Simulation summary

Al5As2P3 [R3m, #160], +0.75% biaxial strain parallel to (0001)
functional: GFN1-xTB (tight binding)
cell volume per atom: 21.7 Å3/atom

SrBeSbH [P3m1]
functional: HSE
calculated min. direct gap: 2.755 eV

KNa2LaI6 [R3, #146], +0.5% biaxial strain parallel to (0001)
functional: LDA
calculated E_gap: 3.18 eV

Mg2CdZn2Te5 [I-4m2, #119]
functional: PET-OMAD-S (machine-learned potential)
G_Hill: 15.60 GPa
modulus of elasticity (Hill average): 41.43 GPa
elastic modulus C11: 64.77 GPa
elastic modulus C12: 20.71 GPa
elastic modulus C13: 33.71 GPa
elastic modulus C33: 55.04 GPa

BiSbO4 [Cmc21, #36]
functional: r²SCAN
m_h* (harmonic average over directions): 1.827 m_0

SnPbGe4S2Te4 [Cm, #8], -1.5% biaxial strain parallel to (001)
functional: HSE
longest Sn–X distance (X = first-shell neighbor): 2.684 angstrom
strain component in the direction normal to (001): 1.575 %

Cd4S3Te [P3m1, #156]
functional: GGA-PBEsol
lowest zone-center optical phonon frequency (negative if imaginary): 24.57 1/cm
average lattice thermal conductivity at 300 K: 3.583 W m-1 K-1
κ_ph ∥ c at 300 K: 2.329 W m-1 K-1
directionally averaged lattice thermal conductivity at 300 K without isotope scattering: 3.665 W m-1 K-1

Mg2NaInSe4 [Cm, #8]
functional: HSE
cell volume per atom: 28.3 Å3/atom

Sc2O2Te [P-3m1]
functional: PET-OMAD-S (machine-learned potential)
remark: without LO-TO splitting
maximum zone-center phonon frequency (no LO-TO splitting): 475 1/cm

Ga4GeSb2Te [I-42m]
functional: GGA-PBEsol
G_Hill: 30.29 GPa
modulus of elasticity (Hill average): 75.89 GPa
elastic modulus C11: 79.27 GPa
elastic modulus C12: 37.38 GPa
elastic modulus C13: 36.72 GPa
elastic modulus C33: 80.44 GPa

CrP2 [P-6m2, #187]
functional: BEEF-vdW
formation energy per atom: -0.32 eV atom⁻¹

Y3ScAg6 [Amm2, #38]
functional: r²SCAN
volumetric mass density: 7.386 g/cm^3
mean NN distance: 2.983 angstrom
unit cell dimension a: 5.123 angstrom
length of lattice vector b: 5.128 angstrom
c lattice constant: 16.41 angstrom
mean nearest-neighbour (NN) distance of scandium for a coordination number of 14: 3.230 angstrom

KRbNa2S2 [P4mm]
functional: GGA-PBEsol
cell volume per atom: 26.3 Å3/atom

Pb5Au2O8 [I4/mmm, #139]
functional: r2SCAN+rVV10
cell volume per atom: 15.6 Å3/atom

B5N4As [I-4, #82]
functional: GGA-PBEsol
remark: without LO-TO splitting
maximum zone-center phonon frequency (no LO-TO splitting): 1010 1/cm

ReNiPdSe6 [P312, #149]
functional: rVV10
cell volume per atom: 20.8 Å3/atom

rutile RuO2, +0.5% strain applied along the [100] axis
functional: CHGNet 0.3.0 (machine-learned potential)
cell volume per atom: 10.8 Å3/atom
experiment: unstrained RuO2 (P42/mnm): volume = 10.45 Å³/atom (diffraction)

Li4RaSb2 [R-3m, #166], -0.5% biaxial strain parallel to (0001)
functional: r²SCAN
lowest zone-center optical phonon frequency (negative if imaginary): 60.64 1/cm

In2AgSn2 [P3m1, #156]
functional: GGA-PBEsol
cell volume per atom: 25.7 Å3/atom

MoNiGe [P-6m2, #187]
functional: LDA
electronic density of states near the Fermi level (within about 0.2 eV): 1.067 states/eV per atom
mean Fermi speed: 2.464 10⁵ m/s

Lu2ZnTiO6 [R-3, #148]
functional: r²SCAN
m_h* (harmonic average over directions): 1.058 m_0

Sr2Si3Al [P-6m2, #187], lattice fixed to that of Sr2Ga3Al
functional: r2SCAN+SOC
remark: doubtful
electronic density of states near the Fermi level (within about 0.2 eV): 0.449 states/eV per atom

Ba2Mg3Ag [R-3m, #166]
functional: TPSS
calculated E_gap: 0.00 eV

Ca2Ni3Sn [R-3m, #166]
functional: HSE
calculated E_gap: 0.00 eV